PbSn2GeSe2Te2 (Pm), -0.8% biaxial strain in the (001) plane by rVV10 → volume 30.7 Å³/atom
NbRb2SeCl5 (I4mm), at 2 GPa by HSE → theoretical smallest direct gap 2.450 eV
TiNi (nitinol) (Pnma), on the lattice of TiIr by SOGGA11 (remark: doubtful: it relaxed to a cell whose proportions differ from the given one's by over 8%) → density of states within about 0.2 eV of the Fermi level 1.116 states/eV per atom
α-cristobalite GeO2 (P41212), +1.5% uniaxial strain along [100] by GGA-PBEsol → theoretical band gap 3.37 eV; vs experimental value: unstrained GeO2 (rutile, P42/mnm): band gap = 4.68 eV
ZnIn2Se4 (zinc indium selenide) (P-42m), +1% biaxial strain in the (001) plane by r²SCAN+D4 → theoretical smallest direct gap 1.376 eV; vs experimental value: unstrained ZnIn2Se4 (alloy, I-42m): smallest direct gap = 1.82 eV
Ga3BP3Sb (Amm2) by GGA-PBEsol → transverse speed of sound in a polycrystal 2.914 km/s, elastic Debye temperature 358.5 K
Mg3V2O8 (magnesium orthovanadate) (Cmce), -0.5% biaxial strain in the (001) plane by HSE → volume 10.9 Å³/atom
cubic NbBaO3 by PBEsol+DMFT → largest lasting moment of a d shell in the paramagnet 0.202 μB, largest instantaneous moment of a d shell 1.488 μB, mass enhancement of the quasiparticles 1.254